| compound | space group | case | observed | functional | calculated band gap [eV] |
|---|---|---|---|---|---|
| AlIn₄GaTe₃Se₃ | - | nanosheet, under an in-plane biaxial strain of -1.5% | - | rSCAN | 2.19 |
| Ti₃VSi₄ | Pmmm | -1.5% (010) biaxial strain | - | optB86b-vdW | 0.00 |
| wurtzite ZnO | - | at a pressure of 10 GPa | ZnO (adamantine, P63mc) at ambient pressure: band gap = 3.3 eV (300 K) | LDA | 0.83 |
| LuBi₂FeO₆ | R-3 | at a pressure of 20 GPa | - | PBEsol | 0.00 |
| Al3SbAs2 | P3m1 | - | - | HSE03 | 1.20 |
| α-LiAlO₂ | - | -1% (0001) biaxial strain | - | PBE | 6.46 |
| CoPdSi₂ | P4mm | - | - | PBE | 0.00 |
| ordered TiSe₀.₇₅Te₁.₂₅ | P3m1 | cell parameters taken from Mo₄Se₃Te₅ | - | LDA | 0.00 |
| ZrNi₆Si₆ | P6/mmm | -0.75% strain applied along the [0001] axis | - | r2SCAN | 0.00 |
| AsB3O6 | C2 | - | - | GW (G0W0 from PBE) | 7.02 |
| Pt2Te2SeS | Pm | - | - | PW91 | 0.00 |
| TaSbO₅ | Pm | +1.2% strain applied along the [010] axis | - | PBE | 0.88 |
| Ba₃SrTaNbS₉ | P3m1 | - | - | HSE06@PBE | 1.48 |
| ZrTa₂C₃ | P2₁/m | +1% axial strain along [001] at fixed cross-section | - | PBEsol | 0.00 |
| MgCdZn2S4 | P3m1 | -3% uniaxial strain along [0001] | - | PBE0@PBE | 3.57 |
| MoCoSi₄ | R-3m | at a pressure of 10 GPa | - | r2SCAN | 0.00 |
| HfSiC₂ | P6₃mc | -0.8% (0001) biaxial strain | - | r2SCAN | 1.16 |
| GaAlNP | Cm | -2% (010) biaxial strain | - | HSE06@PBE | 1.14 |
| ordered Cd₀.₅Zn₀.₅Se | P3m1 | - | Cd0.5Zn0.5Se (alloy, F-43m): band gap = 2.1 eV (experimental value quoted from Adachi's 2009 compilation) | SCAN | 1.16 |
| SnSi₅C₄Ge₂ | P3m1 | -1.5% axial strain along [1-100] at fixed cross-section | - | GFN1-xTB (tight binding) | 0.00 |
| ScGe₂SbSe₅ | P3m1 | - | - | LDA | 0.45 |
| WMoSSe₃ | P3m1 | - | - | PBE+D3(BJ) | 0.74 |
| LaYO₃ | P-3m1 | - | - | GW (G0W0 from PBE) | 5.82 |
| CrTiHfN₃ | P3m1 | +2.4% strain applied along the [0001] axis | - | PBEsol | 0.00 |